Ca6TiO8 (space group Fm-3m) by RS-DDH → calculated smallest valence-to-conduction band gap at the same k-point 6.200 eV
NbIr2 (space group I4/mmm) by vdW-DF3-opt1 → frequency of the lowest Γ-point optical mode (negative values denote imaginary frequencies) 75.65 cm^-1
Cd3ZnSTe3 (space group R3m) by PET-OMAD-S (machine-learned potential) → elastic stiffness constant C44 13.96 GPa, Poisson's ratio from the Hill-averaged bulk and shear moduli 0.337, longitudinal sound speed in the polycrystalline material 3.461 km/s, aggregate shear-wave velocity VS 1.714 km/s, Debye temperature from elastic constants 184.1 K
ZrSn2Se6 (space group C2/m) by rVV10 → mean distance d_avg of the 3 nearest atoms from the Se site 2.773 angstrom
ordered CaCu2Te1.5Se0.5 (space group Cm), at a pressure of 3 GPa by HSE06 → largest Cu–ligand distance in the first coordination shell 2.865 angstrom, volumetric strain -4.887 %
Bi2ZrO5 (space group Cmc21) by HSE06 → calculated bandgap energy 3.75 eV
Ag3Si (space group P63/mmc) by r²SCAN-L → average DOS within approximately ±0.2 eV of the Fermi level 0.288 states/eV per atom
ZrS2 (space group P63mc) by r²SCAN+D3(BJ) → ρ_calc 3.743 g/cm³, mean NN distance 2.563 angstrom, cell parameter a 3.673 angstrom, c lattice constant 11.80 angstrom, average distance from Zr to its 6 nearest neighbors 2.563 angstrom [observed: ZrS2 (hexagonal, P-3m1): density 3.82 g/cm³ (298 K)]
Hf4AgN2S (space group P-6m2) by GGA-PBEsol → E_f -1.32 eV atom⁻¹
Ru4NiAl5 (space group P4/mmm) by PET-OMat-S (machine-learned potential) → average volume per atom 13.3 Å³/atom
TiIrRhIn (space group I-4m2), (001)-plane biaxial strain: -0.5% by PET-OMAD-S (machine-learned potential) → frequency of the lowest Γ-point optical mode (negative values denote imaginary frequencies) 138.6 cm^-1
K2H6GeO6 (space group R-3) by r²SCAN (remark: doubtful) → directionally averaged hole effective mass (harmonic mean) 5.181 m_e
CaSnF6 (space group P312) by r²SCAN → εs 5.3
SrIn5Pd2 (space group Immm) by HSE06 → average volume per atom 23.7 Å³/atom
anti-NiAs-type RhB by LDA → average volume per atom 9.8 Å³/atom
CdInAlSe4 (space group I-4) by BLYP → E_f -0.86 eV atom⁻¹
ordered Cd0.375Zn0.625S (space group P3m1) by GGA-PBEsol → calculated smallest valence-to-conduction band gap at the same k-point 1.290 eV
Cs5AuSOSe (space group P4mm) by r²SCAN+D4 (remark: doubtful: the cell and its end members may not have kept one structure) → excess enthalpy over a mechanical mixture of P4/mmm Cs5AuO2Se and P4/mmm Cs5AuS2Se -6.212 meV per atom
In2Al2PAs3 (space group P-4m2), +1% biaxial strain in the (110) plane by r²SCAN → energy relative to the unstrained structure 1.551 meV per atom, average in-plane stress (σxx + σyy)/2 (tensile > 0) 0.987 GPa
SrAl2S2Se2 (space group Cccm) by GGA-PBEsol → calculated bandgap energy 3.31 eV
BaCrF6 (space group R-3m) by GGA-PBEsol → average volume per atom 13.7 Å³/atom [observed: volume 13.83 Å³/atom (diffraction)]
Y3SeS2 (space group P-3m1) by r²SCAN → average DOS within approximately ±0.2 eV of the Fermi level 0.471 states/eV per atom, Drude ħω_p (rms average over x, y and z) 5.345 eV, in-plane Drude plasma frequency 5.393 eV, ħω_p,c 5.246 eV, ρ0λ averaged over transport directions 13.14 10⁻¹⁶ Ω m², ab-plane ρ × λ 12.82 10⁻¹⁶ Ω m²
VTiSi (space group I4/mmm) by HSE03 → average volume per atom 14.2 Å³/atom
Ba4Au (space group Pm-3m) by HSE06 → E_f -0.32 eV atom⁻¹
SrZn2O3 (space group Immm) by DSH → calculated smallest valence-to-conduction band gap at the same k-point 4.593 eV
KSnFI2 (space group P21/m), -1.5% biaxial strain in the (001) plane by r²SCAN+D3(BJ) → cell parameter a 8.141 angstrom, unit-cell edge length b 4.420 angstrom, c lattice constant 9.305 angstrom, ρ_calc 4.572 g/cm³, mean NN distance 2.634 angstrom, minimum first-shell coordination distance d_min of I 3.123 angstrom
BeMg3SeTe2S (space group Cm) by r²SCAN+D3(BJ) → electron band mass 0.31 m_e
HfTiP (space group P-62m) by r²SCAN → room-temperature resistivity 105.1 micro-ohm cm
LaPd2Al (space group P63/mmc) by AM05 → E_f -0.84 eV atom⁻¹
Co2WAl (space group P4/mmm) by PET-OMAD-S (machine-learned potential) → average volume per atom 12.0 Å³/atom
Rb2TaSI5 (space group I4mm) by rev-vdW-DF2 → average volume per atom 39.7 Å³/atom
powellite (CaMoO4) by AM05 → calculated smallest valence-to-conduction band gap at the same k-point 3.406 eV [observed: band gap 3.79 eV (tetragonal scheelite, powder, UV-vis diffuse reflectance)]